Benchmark for C3H9Cl2CuNO2 (P21/c)

Volume: lab: 11.07 Å³/atom (273 K, diffraction) | calculated: r2SCAN+rVV10 10.46 Å³/atom